Calculated properties

crystal & symmetry & case & functional & calculated minimum direct energy gap [eV] & measured \\
\hline
lithium gold bismuth chloride LiAu2BiCl6 & R-3 & - & HSE06 hybrid DFT & 3.582 & - \\
zirconium platinum nickel germanide Zr2PtNiGe2 & P-4m2 & - & N12-SX & 1.068 & - \\
zircon-type hafnium silicate & - & +1.5% shear strain between [110] and [001] & RS-DDH & 8.412 & - \\
SnI2 (tin(II) iodide) & R-3m & - & HSE06 hybrid DFT & 2.353 & SnI2 (layered 2H-PbI2 type (1T) monolayer, P-3m1): band gap = 2.94 eV (monolayer, film, scanning tunnelling spectroscopy) \\